DFT results

[r2SCAN meta-GGA] Zr5MoZn4 (P4/mmm): density = 7.29 g/cm³, energy relative to the most stable decomposition products = 10 meV/atom, cohesive energy E_c = 4.27 eV/atom, electronic DOS g(E_F) = 0.54 per eV per atom
[DFT (PBEsol)] Co2GaGe2 (P-3m1): modulus of rigidity (G) = 65 GPa, elastic modulus = 172 GPa
[r2SCAN+rVV10] ThWSn2 (Pnma): volume = 24 Å^3/atom
[r2SCAN+rVV10] HgCdTe2 (R3m), interstitial Be: excess volume of the cell with one added Be atom over the pristine cell = 5.0 Å3, M_tot(host cell + one Be atom) − M_tot(host cell) = 0.00 μB
[HSEsol] K8LiAg7Bi8Cl40 (C2): net spin moment = 0.0 μ_B/atom
[r2SCAN+rVV10] Gd4PbSb2 (I-42d), (001) surface: surface formation energy = 1.2 J/m²
[r2SCAN meta-GGA] Ti2CuSb3 (P-4m2), (001) surface, slab: large: fluorine adsorption energy calculated with the r²SCAN functional = -0.843 eV
[r2SCAN+U] Li2MnTeO6 (R3): ΔE_f = -1.8 eV/atom
[r2SCAN meta-GGA] β-GaO(OH): volume = 8 Å^3/atom; vs measured: GaO(OH) (Pnma): volume = 8.19 Å³/atom (diffraction)
[r2SCAN+rVV10] CaCN2 (R-3m): net spin moment = 0.0 μ_B/atom
[HSEsol] Sr7Al12WO24Se2 (Cm): volume = 17 Å^3/atom
[r2SCAN meta-GGA] V8Co (C2/m) (remark: the magnetic order is undecided): net spin moment = 0.1 μ_B/atom
[HSE06 hybrid DFT] Hf2GeSiO8 (I-4): ΔE_f = -3.0 eV/atom
[DD-RSH-CAM] farringtonite Mg3(PO4)2 (P21/c): computed band gap energy E_g from DD-RSH-CAM = 10.12 eV
[r2SCAN meta-GGA] Sr3Cu2O5 (Immm): volume = 14 Å^3/atom
[r2SCAN meta-GGA] orthorhombic ZrMo2O8: ΔE_f = -2.5 eV/atom
[HSE06 hybrid DFT] BaTa2O6 (Pbam) (remark: without LO-TO splitting): highest Γ-point phonon frequency = 854 cm^-1
[r2SCAN meta-GGA] Zr5NbC6 (C2/m), single sulfur impurity atom: solution energy of S on the C site = -1.50 eV, enthalpy of solution of S substituting for C at the solubility limit = 1.38 eV, S_C defect relaxation volume ΔV_rel = 9.8 Å3
[r2SCAN meta-GGA] TiNb5C4 (C2/m), (100) surface: surface formation energy = 2.2 J/m²
[r2SCAN meta-GGA] Y2Pd5Ga5 (Pmmm): net spin moment = 0.0 μ_B/atom
[HSE06 hybrid DFT] monoclinic Rb2KYF6: computed direct band gap = 8.57 eV, computed band gap including spin-orbit coupling = 8.51 eV, density = 3.39 g/cm³, energy relative to the most stable decomposition products = -7 meV/atom
[r2SCAN meta-GGA] Hf4GaC2 (R-3m): B_0 = 149 GPa
[r2SCAN meta-GGA] NaYIrO4 (Pnma) (remark: the magnetic order is undecided): max. atomic moment = 0.45 μB, magnetisation μ_0M = 0.00 T, absolute spin polarisation at the Fermi level = 0.00 %, energetic preference for ferromagnetism over the lowest-lying alternative ordering = -2 meV per magnetic atom
[r2SCAN+rVV10] InSb, spin-restricted: volume = 35 Å^3/atom; vs measured: InSb (F-43m): volume = 34.12 Å³/atom (diffraction)